[HSE06] Mo3 S2 Se1 Te3 [No. 8], substitutional indium impurity at the molybdenum site (next to 1 S, 2 Se and 3 Te), site fraction 1/15: theoretical widest band gap in the vicinity of the Fermi level = 0.703 eV, theoretical energy gap between occupied and unoccupied states = 0.703 eV, M_tot per cell = 3 Bohr magnetons, maximum site-projected spin moment = 0.459 Bohr magnetons
[SCAN0] Al2 Ga1 P1 Sb2 [No. 156], neutral phosphorus antisite on the antimony site (next to 3 Al and 1 Ga), 54-atom supercell: theoretical widest band gap in the vicinity of the Fermi level = 1.246 eV, theoretical energy gap between occupied and unoccupied states = 1.246 eV
[HSE06] Bi1 Rh1 Se1 [No. 198]: theoretical widest band gap in the vicinity of the Fermi level = 0.720 eV, theoretical energy gap between occupied and unoccupied states = 0.720 eV
[RS-DDH] Cd3SSe2 [P31m], Te substituting for Se (site 2 of 2), 1 in 12: theoretical widest band gap in the vicinity of the Fermi level = 1.655 eV, theoretical energy gap between occupied and unoccupied states = 1.655 eV
[HSE06] A-type Y2O3 [P-3m1], Rh substituting for Y, 1 in 12: theoretical widest band gap in the vicinity of the Fermi level = 3.883 eV, theoretical energy gap between occupied and unoccupied states = 3.883 eV; vs experimental value: undoped Y2O3 (Ia-3): band gap = 5.7 eV
[rVV10] 1T-PtS2: theoretical widest band gap in the vicinity of the Fermi level = 0.327 eV, theoretical energy gap between occupied and unoccupied states = 0.327 eV; vs experimental value: band gap = 0.95 eV (layer-type structure)
[GW (G₀W₀@r2SCAN)] AlB4N5 [I-4]: theoretical widest band gap in the vicinity of the Fermi level = 5.575 eV, theoretical energy gap between occupied and unoccupied states = 5.575 eV
[PBEsol] Cd4SSeTe2 [P-4m2], neutral Se vacancy, 32-atom cell: theoretical widest band gap in the vicinity of the Fermi level = 0.941 eV, theoretical energy gap between occupied and unoccupied states = 0.941 eV
[HSE06] cinnabar-phase CdTe, substitutional calcium impurity at the cadmium site, x_Ca = 8.33%: theoretical widest band gap in the vicinity of the Fermi level = 1.055 eV, theoretical energy gap between occupied and unoccupied states = 1.055 eV; vs experimental value: undoped CdTe (F-43m): band gap = 1.45 eV (298 K)
[HSE06] Hg1 Mg1 Se2 [No. 11], substitutional lithium impurity at the mercury site, x_Li = 25%: theoretical widest band gap in the vicinity of the Fermi level = 0.980 eV, theoretical energy gap between occupied and unoccupied states = 0.000 eV
[HISS] CdAlSbTe [R3m], Bi substituting for Te, 1 in 7 (remark: doubtful: the moment doesn't fit the electron count, so bands are partly filled on this k-mesh): theoretical widest band gap in the vicinity of the Fermi level = 1.668 eV, theoretical energy gap between occupied and unoccupied states = 0.000 eV, M_tot per cell = 0.514 Bohr magnetons, maximum site-projected spin moment = 0.124 Bohr magnetons
[HSEsol] Al4 O23 P1 Sc12 [No. 1]: theoretical widest band gap in the vicinity of the Fermi level = 2.221 eV, theoretical energy gap between occupied and unoccupied states = 1.544 eV, maximum site-projected spin moment = 0.455 Bohr magnetons
[WC] O2 Si1 [No. 1], neutral carbon interstitial, 24-atom supercell: theoretical widest band gap in the vicinity of the Fermi level = 2.654 eV, theoretical energy gap between occupied and unoccupied states = 1.652 eV; vs experimental value: undoped O2 Si1 (phase not stated): band gap = 9.0 eV (300 K)
[sX-LDA] C4 Co1 Li1 O4 [No. 215], substitutional boron impurity at the carbon site, x_B = 25% (remark: doubtful): theoretical widest band gap in the vicinity of the Fermi level = 1.809 eV
[MN15] I5 In1 Pb2 [No. 69]: theoretical widest band gap in the vicinity of the Fermi level = 3.966 eV, theoretical energy gap between occupied and unoccupied states = 3.966 eV
[HSE06] O4 Sr1 U1 [No. 166], substitutional nitrogen impurity at the oxygen site (10-fold site), site fraction 1/16 (remark: doubtful): theoretical widest band gap in the vicinity of the Fermi level = 1.788 eV
[HISS] Li6Nb2PO6 [P1], close pair (remark: doubtful): theoretical widest band gap in the vicinity of the Fermi level = 1.969 eV
[HISS] C1 N4 Si2 [No. 41]: theoretical widest band gap in the vicinity of the Fermi level = 6.470 eV, theoretical energy gap between occupied and unoccupied states = 6.470 eV
[r2SCAN+D4] BaSrZnAs2 [Cmc21], neutral Sr-on-Ba antisite, 30-atom cell: theoretical widest band gap in the vicinity of the Fermi level = 0.797 eV, theoretical energy gap between occupied and unoccupied states = 0.797 eV
[HSE06] As3 Ga7 P4 [No. 8]: theoretical widest band gap in the vicinity of the Fermi level = 2.039 eV, theoretical energy gap between occupied and unoccupied states = 2.039 eV
[HSE06] GdAlO3 [Imma]: theoretical widest band gap in the vicinity of the Fermi level = 5.542 eV, theoretical energy gap between occupied and unoccupied states = 5.542 eV, maximum site-projected spin moment = 6.936 Bohr magnetons; vs experimental value: GdAlO3 (Pnma): optical gap = 7.08 eV (host exciton energy), ordered moment = 6.1 μB (for Gd, below 0.83 of the Néel temperature, neutron diffraction)
[HSE06] Hg1 Pb2 Sr4 [No. 166], substitutional scandium impurity at the strontium site (7-fold site), site fraction 1/16 (remark: doubtful): theoretical widest band gap in the vicinity of the Fermi level = 0.203 eV, theoretical energy gap between occupied and unoccupied states = 0.203 eV, M_tot per cell = 1 Bohr magnetons
[PBEsol] Ge8 S3 Se1 Te4 [No. 1]: theoretical widest band gap in the vicinity of the Fermi level = 0.364 eV, theoretical energy gap between occupied and unoccupied states = 0.364 eV
[HSE06] MgZn4S3Te2 [Cm], neutral Te vacancy (next to 1 Mg and 3 Zn), 30-atom cell: theoretical widest band gap in the vicinity of the Fermi level = 1.581 eV, theoretical energy gap between occupied and unoccupied states = 1.581 eV
[DD-r2SCANH] Mg2BiAsO6 [Cmcm]: theoretical widest band gap in the vicinity of the Fermi level = 6.172 eV, theoretical energy gap between occupied and unoccupied states = 6.172 eV
[PBEsol0] Ge [No. 96], tin on a lattice site (site 1 of 2), site fraction 1/48: theoretical widest band gap in the vicinity of the Fermi level = 1.614 eV, theoretical energy gap between occupied and unoccupied states = 1.614 eV
[HSE06] Al2 Fe1 Li1 O6 [No. 12], substitutional ruthenium impurity at the iron site, site fraction 1/5 (remark: not the ground state): theoretical widest band gap in the vicinity of the Fermi level = 2.619 eV, theoretical energy gap between occupied and unoccupied states = 2.619 eV, M_tot per cell = 15 Bohr magnetons, maximum site-projected spin moment = 2.855 Bohr magnetons
[r2SCAN] Cd2 Sn1 Te5 Zn2 [No. 8]: theoretical widest band gap in the vicinity of the Fermi level = 1.138 eV, theoretical energy gap between occupied and unoccupied states = 1.138 eV
[HSE06] F6 Fe1 V1 [No. 148]: theoretical widest band gap in the vicinity of the Fermi level = 2.549 eV, theoretical energy gap between occupied and unoccupied states = 2.295 eV, maximum site-projected spin moment = 4.279 Bohr magnetons
[LDA] Al2PAs [P-4m2], neutral As-on-P antisite, 32-atom cell: theoretical widest band gap in the vicinity of the Fermi level = 1.145 eV, theoretical energy gap between occupied and unoccupied states = 1.145 eV
[PBE0-1/3] In1 Mg2 Mo1 O6 [No. 146], substitutional lithium impurity at the magnesium site (site 1 of 2), site fraction 1/8 (remark: doubtful): theoretical widest band gap in the vicinity of the Fermi level = 3.316 eV
[r2SCAN+D4] paraelectric SbSI [No. 62], substitutional cadmium impurity at the antimony site, site fraction 1/8: theoretical widest band gap in the vicinity of the Fermi level = 1.910 eV, theoretical energy gap between occupied and unoccupied states = 0.000 eV; vs experimental value: undoped SbSI (Pnma): band gap = 1.9 eV (powder, room-temperature diffuse reflectance)